r²SCAN predicts that Sc4YInN6 in C2/m (remark: doubtful: it includes the strain energy of another functional's geometry) has an E_f of -1.76 eV atom⁻¹. AM05+U gives Ni2AsBr in P-4m2 (uniaxial [100] strain of +3.6%) an E(ε) − E(0) of 5.597 meV atom⁻¹ and a uniaxial stress σ (positive in tension) of 2.910 GPa. r2SCAN+D3(BJ)-ATM predicts that Al4Se3S in P3m1 (remark: without LO-TO splitting) has a highest Γ-point phonon frequency of 473 cm-1. PBE+D3(BJ) predicts that Pt2S3Se in P3m1 (on the lattice of Sn2S3Se) has a calculated band-gap energy of 0.74 eV. When Fe2O3 (R-3c) is measured, the volume is 10.06 Å³/atom (diffraction). rigid-ion Morse (force field) predicts that Fe2O3 in R-3c has a volume of 9.5 Å^3/atom. rigid-ion Morse (force field) predicts that Mg3ZnO4 in Cmmm has a volume of 9.4 Å^3/atom. AM05 gives ZrMoCS in P-6m2 (-0.5% (0001) biaxial strain) a DOS within ~0.4 eV of EF of 0.525 states/eV per atom. revTPSS predicts that Zr2Si3C5 in R3m (remark: doubtful) has an electron band mass of 0.68 mₑ. PET-OMAD-S (machine-learned potential) predicts that stannite Cu2CdGeSe4 in I-42m (-3.6% biaxial strain in the (001) plane) has an E(ε) − E(0) of 12.82 meV atom⁻¹ and a mean in-plane stress σ∥ (positive = tensile) of -2.608 GPa. revPBE gives Be3Ga in P-6m2 a DOS within ~0.2 eV of EF of 0.198 states/eV per atom. When TaSi2 (P6422) is measured, the volume is 14.47 Å³/atom (diffraction). LDA predicts that TaSi2 in Fddd has a volume of 14.2 Å^3/atom. MACE-MPA-0 (machine-learned potential) predicts that Ba2OsAlS6 in Fm-3m has a longitudinal acoustic velocity (polycrystalline average) of 4.336 km/s, a transverse acoustic velocity vT in polycrystalline form of 1.884 km/s and an elastic Debye temperature θD of 226.2 K. GGA-PBEsol gives ScNbC2 in R-3m (+1% (0001) biaxial strain) a lattice constant a of 3.207 Å, a lattice parameter c of 15.68 Å, a calculated density of 5.772 g/cm^3, a mean NN distance of 2.246 Å, a minimum distance from C to its nearest neighbors of 2.225 Å and a distance from C to its farthest first-shell neighbor of 2.309 Å. SevenNet-0 (machine-learned potential) predicts that VMnNi6 in Pmm2 has a shear modulus (VRH average) of 65.08 GPa and a polycrystalline Young's modulus (Hill) of 174.9 GPa. MACE-MPA-0 (machine-learned potential) predicts that SnV3Ge4 in P-43m has a volume of 24.2 Å^3/atom. Experiment gives unstrained NaF (Fm-3m) a volume of 12.49 Å³/atom (341 K, diffraction). LDA predicts that rock-salt NaF in Fm-3m (+1.5% biaxial strain in the (111) plane) has a volume of 11.4 Å^3/atom.